trigonal MnCoGa in P-3m1 / r2SCAN / bulk modulus B 129 GPa
tetragonal TiGa2Al(111) slab in P4/mmm / RPBE / ΔE_C (RPBE) 3.05 eV
tetragonal Ta2Nb3 in I4/mmm / r2SCAN / theoretical density 11.81 g/cm³ / formation energy with respect to competing phases 6 meV per atom / E_coh 7.04 eV per atom / D(E_F) 1.35 per eV per atom
monoclinic ThP2N4 in C2 / r2SCAN / average volume per atom 12.2 Å³ per atom
langasite-type Ba3Zn3(TeO6)(PO4)2 / r²SCAN+rVV10 / average volume per atom 14.1 Å³ per atom; vs observed: volume = 14.28 Å³/atom (293 K, diffraction)
tetragonal Ta5Ge3 in I4/mcm / PBEsol / G 108 GPa / elastic modulus 276 GPa
1T-HfSe2 in P-3m1, temperature: 300, carriers: electrons, doping: 19 / phonons at Γ and the response to a field (r²SCAN+D4) / total (electronic + ionic) dielectric constant passed to AMSET 31.4 / ħω_po 26 meV
tetragonal Mg5SeS4(112) slab in I4/mmm / r²SCAN+rVV10 / surface energy 0.67 J/m^2
cubic ScNb31N32(100) slab in Pm-3m / PBEsol (remark: perhaps lowered by a distortion) / surface energy 1.28 J/m^2
MgAu2Ga in P63/mmc, (11-21) surface / r²SCAN+rVV10 / surface energy 1.27 J/m^2
trigonal In4SeS5 in P3m1 / HSE06 / calculated min. direct gap 2.17 eV / calculated band-gap energy (incl. SOC) 2.06 eV
Cs4OBr2 in I4/mmm / r2SCAN / average volume per atom 43.2 Å³ per atom